formula & symmetry & case & method & remark & result & lab value \\
\hline
Pb3Se2Te & P-3m1 & - & HSE06 & - & computed smallest direct gap 0.985 eV & - \\
Hf2Mo3SiCN3 & Imm2 & - & PET-MAD-S 1.6 (machine-learned potential) & without LO-TO splitting & ω_max(Γ) 671 cm⁻¹ & - \\
ZnGeN2 & P3m1 & - & PBEsol & - & density 5.968 g/cc; ⟨dNN⟩ 1.881 angstrom; lattice parameter along the a axis 3.175 angstrom; unit cell dimension c 5.291 angstrom; minimum distance from Zn to any other atom 1.958 angstrom & - \\
ordered Ta0.75Nb0.25C & C2/c & - & PBE & - & formation energy from the elements -0.64 eV/atom & - \\
La2RuAlO6 & I4/m & +1.2% uniaxial strain along [001] & PBE & - & average volume per atom 11.9 Å³ per atom & - \\
MnFe2Co2Ni7 & Amm2 & -2.4% biaxial strain in the (001) plane & SevenNet-0 (machine-learned potential) & - & average volume per atom 10.8 Å³ per atom & - \\
calcite-type FeBO3 & R-3c & - & PBEsol & not the ground state; without LO-TO splitting & ω_max(Γ) 1182 cm⁻¹ & - \\
TaCr2V2N5 & R3m & at 4 GPa & PBE & doubtful & magnetization M 0.40 μB/atom & - \\
ZrSnO4 & Pmn21 & - & SevenNet-0 (machine-learned potential) & - & formation energy from the elements -2.51 eV/atom & - \\
InGaAl2N4 & I-4 & +2.4% uniaxial strain along [100] & LDA & - & computed band gap 2.17 eV & - \\
CaTiO3 & R3m & - & PBE & without LO-TO splitting & ω_max(Γ) 614 cm⁻¹ & - \\
wurtzite AlAs & P63mc & - & PBE & - & average volume per atom 23.5 Å³ per atom & AlAs (F-43m): volume = 22.67 Å³/atom (diffraction) \\
IrRh & P4/mmm & -2.25% biaxial strain in the (001) plane, other dimensions held & PBE & - & minimum optical phonon frequency ω_min at the Γ point (imaginary modes negative) 174.8 cm⁻¹ & - \\
CdHgSeTe & Pmm2 & -3% biaxial strain in the (001) plane, other dimensions held & Stillinger-Weber (force field) & - & ΔE vs. the undeformed cell 18.12 meV/atom; mean in-plane stress σ∥ (positive = tensile) -3.274 GPa & - \\
ordered GaSe0.75S0.25 & R3m & +1.6% biaxial strain in the (0001) plane, other dimensions held & PBE+D3(BJ) & - & ΔE vs. the undeformed cell 4.006 meV/atom; mean in-plane stress σ∥ (positive = tensile) 1.812 GPa & - \\
CoAg & Pmm2 & on the lattice of CoCu & PBE & - & magnetization M 0.71 μB/atom & - \\
AgInBi & Imm2 & -2% uniaxial strain along [010] & PET-OMat-S (machine-learned potential) & - & average volume per atom 25.5 Å³ per atom & - \\
TaMoSe4 & P-6m2 & - & r2SCAN+rVV10 & doubtful: it includes the strain energy of another functional's geometry & formation energy from the elements -0.82 eV/atom & - \\
SnGe2Si3N8 & C2/m & +1.2% uniaxial strain along [100] & PBEsol & - & minimum optical phonon frequency ω_min at the Γ point (imaginary modes negative) 114.9 cm⁻¹ & - \\
Ti3NbO8 & Immm & - & SevenNet-l3i5 (machine-learned potential) & - & average volume per atom 11.1 Å³ per atom & - \\
rock-salt ZrN & Fm-3m & - & revPBE & - & average volume per atom 12.2 Å³ per atom & volume = 11.99 Å³/atom (diffraction) \\
NaCo5O3F5 & Cm & -3% uniaxial strain along [010] & PBE & not the ground state & maximum local spin moment 2.478 μ_B; ΔE vs. the undeformed cell 2.961 meV/atom; uniaxial normal stress (compression negative) -2.453 GPa & - \\
In4GaP3As2 & R3m & +1.2% biaxial strain in the (0001) plane & PBEsol & - & computed band gap 0.00 eV & - \\
SnSi11 & Cm & - & PBE0@PBE & - & computed band gap 1.46 eV & - \\